Compound & Space group & Case & Theory & Remark & Result & measured \\
\hline
ordered Ge$_{0.5}$Sn$_{0.5}$N & R$\bar{3}$m & - & optB88-vdW & - & C44 56.12 GPa; isotropic Poisson ratio (VRH) 0.266; v$_{L}$ (polycrystal) 5.778 km/s; aggregate shear-wave velocity V$_{S}$ 3.261 km/s; Debye temperature derived from elastic moduli 451.6 K & - \\
CdSn$_{3}$O$_{4}$ & P4mm & fixed Sn$_{3}$ZnO$_{4}$ cell & HSE06 & - & calculated E$_{g}$ (direct) 1.824 eV & - \\
antiperovskite InCo$_{3}$N & - & - & revPBE & - & total magnetic moment per atom 0.6 Bohr magnetons per atom & - \\
ordered Hf$_{0.5}$Ti$_{0.5}$N & P4/mmm & +1% (001) biaxial strain & PBEsol & doubtful & elastic strain energy 3.941 meV per atom & - \\
Hf2Li & I4/mmm & on the lattice of Hf2Ag & PBEsol & - & mean NN distance 2.979 Å; average distance from the Li site to its 12 nearest neighbors 3.053 Å & - \\
YBaCuFeO5 & P4mm & -2.4% biaxial strain in the (001) plane & PBEsol & - & atomic volume 12 Å^3/atom & - \\
Al7GaN8 & P3m1 & - & PBEsol & - & m$_{e}$* 0.31 m_e & - \\
zinc-blende ZnTe & - & - & PBE & - & atomic volume 30 Å^3/atom & volume = 28.22 Å³/atom (diffraction) \\
lithium hexafluoroarsenate & R$\bar{3}$ & - & PBEsol & - & atomic volume 12 Å^3/atom & - \\
Co2Pd & Immm & -3% biaxial strain in the (001) plane & SevenNet-0 (machine-learned potential) & doubtful: it relaxed to a cell whose proportions differ from the given one's by over 8% & elastic strain energy 16.84 meV per atom; mean in-plane normal stress in the tension-positive convention -6.979 GPa & - \\
zinc-blende InP & F-43m & +2% biaxial strain in the (001) plane & PBEsol & - & ρ$_{calc}$ 4.710 g/cm3; mean NN distance 2.557 Å; distance from phosphorus to the closest atom in its first coordination shell 2.557 Å; longest center-to-vertex distance in the P coordination polyhedron 2.557 Å; ε$_{⊥}$ (normal to the (001) plane) -2.279 % & unstrained InP (zincblende, F-43m): density = 4.78 g/cm³ \\
clausthalite (lead selenide) & - & - & LDA & - & bulk modulus B$_{0}$ 59 GPa & bulk modulus = 54.1 GPa \\